Calculated properties

α-Ca / MACE-MPA-0 (machine-learned potential) / volume 43 Å³/atom; vs measured: volume 43.63 Å³/atom (299 K, diffraction)